{"formula": "WSSe", "sg": "P3m1", "case": "P3m1 order with 20% unlike pairs", "xc": "r2SCAN+D3(BJ)", "atomic volume [A^3/atom]": 19.2}
{"formula": "MgSnSTe", "sg": "Amm2", "xc": "vdW-DF-cx", "electronic DOS in a window of about ±0.2 eV centered on the Fermi energy [states/eV per atom]": 0.030}
{"formula": "orthorhombic SrMoO₃", "xc": "rev-vdW-DF2", "remark": "doubtful", "electronic DOS in a window of about ±0.2 eV centered on the Fermi energy [states/eV per atom]": 0.395}
{"formula": "Co₂Pt", "sg": "P-3m1", "case": "under biaxial strain of +2% in the (0001) plane", "xc": "PBEsol+SOC", "electronic DOS in a window of about ±0.2 eV centered on the Fermi energy [states/eV per atom]": 0.952, "largest local magnetic moment (spin contribution) [μB]": 1.774, "maximum magnitude of the site-projected orbital moment [μB]": 0.094}
{"formula": "CuTiN2", "sg": "Pnma", "xc": "rSCAN", "remark": "doubtful: it includes the strain energy of another functional's geometry", "formation enthalpy [eV/atom]": -0.77}
{"formula": "N₂Te₃O", "sg": "Cc", "xc": "HSE06+D3(BJ)", "theoretical VBM–CBM gap [eV]": 0.00}
{"formula": "PbSnMgSe3", "sg": "I4mm", "xc": "hybrid DFT (HSE06)", "formation enthalpy [eV/atom]": -0.75}
{"formula": "Fe13Ga3", "sg": "Amm2", "case": "at 10 GPa", "xc": "SCAN", "theoretical VBM–CBM gap [eV]": 0.00}
{"formula": "AgInSiSe₄", "sg": "I-4", "xc": "PET-OMAD-S (machine-learned potential)", "softest optical mode frequency at q = 0 (negative if unstable) [cm⁻¹]": 48.29}
{"formula": "TbPdAl₅", "sg": "P4/mmm", "xc": "DFT (r2SCAN)", "electronic DOS in a window of about ±0.2 eV centered on the Fermi energy [states/eV per atom]": 0.343, "spin polarization near the Fermi level [%]": -23.09, "polycrystalline shear modulus in the Voigt-Reuss-Hill approximation [GPa]": 69.91, "E_Hill [GPa]": 168.8, "elastic constant C11 [GPa]": 210.1, "elastic constant C12 [GPa]": 20.65}
{"formula": "LaNbO₄", "sg": "I4₁/amd", "xc": "DFT-PBEsol", "elastic constant C33 [GPa]": 256.8, "elastic constant C44 [GPa]": 29.89, "Hill-averaged Poisson ratio": 0.364, "vL (polycrystal) [km s⁻¹]": 5.683, "vt (polycrystal) [km s⁻¹]": 2.630, "Debye characteristic temperature from elastic data [K]": 348.8}
{"formula": "Sr₂CdH₆", "sg": "P-3m1", "case": "same cell size and shape as Sr₂MgH₆", "xc": "SevenNet-0 (machine-learned potential)", "polycrystalline shear modulus in the Voigt-Reuss-Hill approximation [GPa]": 22.18, "E_Hill [GPa]": 57.54, "elastic constant C11 [GPa]": 72.53, "elastic constant C12 [GPa]": 34.50, "elastic constant C13 [GPa]": 33.81, "elastic constant C33 [GPa]": 76.10}
{"formula": "Ba₄SnGe₃O₁₂", "sg": "P1", "xc": "r2SCAN0", "theoretical minimum direct energy gap [eV]": 5.808}
{"formula": "Cs₄MgCdSn₂", "sg": "C2/m", "xc": "DFT (r2SCAN)", "incompressibility [GPa]": 12}
{"formula": "CuAgIrBr₆", "sg": "R3", "case": "under biaxial strain of +1.2% in the (0001) plane", "xc": "PBEsol+DMFT", "maximum long-time d-shell magnetic moment in the paramagnetic phase [μB]": 0.001, "largest instantaneous d-shell moment m_inst [μB]": 0.090, "quasi-particle mass in units of the bare band mass": 1.000}
{"formula": "MnP-type ZrTe", "sg": "Pnma", "case": "+1.5% [010]/[001] shear strain", "xc": "DFT-PBEsol", "electronic DOS in a window of about ±0.2 eV centered on the Fermi energy [states/eV per atom]": 0.409, "strain energy [meV/atom]": 0.823, "shear stress τ [GPa]": 0.736}
{"formula": "K₂In₂S₃Te", "sg": "C2", "xc": "DFT (r2SCAN)", "softest optical mode frequency at q = 0 (negative if unstable) [cm⁻¹]": 43.61}
{"formula": "MoAlGe", "sg": "I4mm", "xc": "DFT-PBEsol", "electronic DOS in a window of about ±0.2 eV centered on the Fermi energy [states/eV per atom]": 0.647, "average vF [10⁵ m/s]": 2.930}
{"formula": "AuAlSnSe₄", "sg": "C2", "case": "ordered C2 structure", "xc": "DFT (r2SCAN)", "spectral reflectance at 589 nm [%]": 28.36, "n at 589 nm": 3.176, "imaginary part of the refractive index at 589 nm": 0.541, "n at 193 nm": 2.106, "imaginary part of the refractive index at 193 nm": 1.793}
{"formula": "CaPdSn2", "sg": "Pnma", "xc": "PET-OMAD-S (machine-learned potential)", "polycrystalline shear modulus in the Voigt-Reuss-Hill approximation [GPa]": 21.66, "E_Hill [GPa]": 58.57, "Hill-averaged Poisson ratio": 0.352, "vL (polycrystal) [km s⁻¹]": 3.676, "vt (polycrystal) [km s⁻¹]": 1.757, "Debye characteristic temperature from elastic data [K]": 207.7}
{"formula": "HfCoGe", "sg": "Pnma", "case": "-1.2% biaxial strain in the (001) plane", "xc": "DFT (r2SCAN)", "strain energy [meV/atom]": 3.986, "average in-plane stress (tensile positive) [GPa]": -3.470}
{"formula": "W₂MoTe₆", "sg": "P-6m2", "xc": "r2SCAN+rVV10", "formation enthalpy [eV/atom]": -0.14}
{"formula": "YZnGa", "sg": "P-6m2", "xc": "RPA@r2SCAN", "remark": "doubtful: it includes the strain energy of another functional's geometry", "formation enthalpy [eV/atom]": -0.61}
{"formula": "CsCoCl₃", "sg": "P6₃/mmc", "measured": "ordered moment = 3.11 μB (single crystal, for Co, neutron diffraction)", "xc": "TPSS", "largest local magnetic moment (spin contribution) [μB]": 2.550}
{"formula": "Ta2MoPd9", "sg": "P4/mmm", "case": "+1.2% biaxial strain in the (001) plane", "xc": "DFT-PBEsol", "remark": "doubtful", "magnetization M [μ_B/atom]": 0.32}
{"formula": "Co₂FeSi", "sg": "Pm-3m", "xc": "SevenNet-l3i5 (machine-learned potential)", "atomic volume [A^3/atom]": 11.2}
{"formula": "ordered YAs₀.₂₅Sb₀.₇₅", "sg": "Cmmm", "xc": "DFT (r2SCAN)", "formation enthalpy [eV/atom]": -1.49}
{"formula": "double perovskite Sr2AlTaO6", "sg": "Fm-3m", "case": "+1.5% biaxial strain in the (110) plane, other dimensions held", "xc": "hybrid DFT (HSE06)", "theoretical VBM–CBM gap [eV]": 4.68}
{"formula": "LuBiC3N6", "sg": "R3", "case": "-2% biaxial strain in the (0001) plane", "xc": "hybrid DFT (HSE06)", "atomic volume [A^3/atom]": 16.0}
{"formula": "Mn₂Cu₉Sb", "sg": "P4/mmm", "case": "same cell size and shape as Mn₂Ni₉Sb", "xc": "DFT-PBEsol", "magnetization M [μ_B/atom]": 0.65}
{"formula": "MnCl₃", "sg": "R-3", "xc": "HSEsol", "largest local magnetic moment (spin contribution) [μB]": 3.898}
{"formula": "Be₂CdZn₂Se₅", "sg": "I-4m2", "xc": "PET-OMat-S (machine-learned potential)", "incompressibility [GPa]": 59}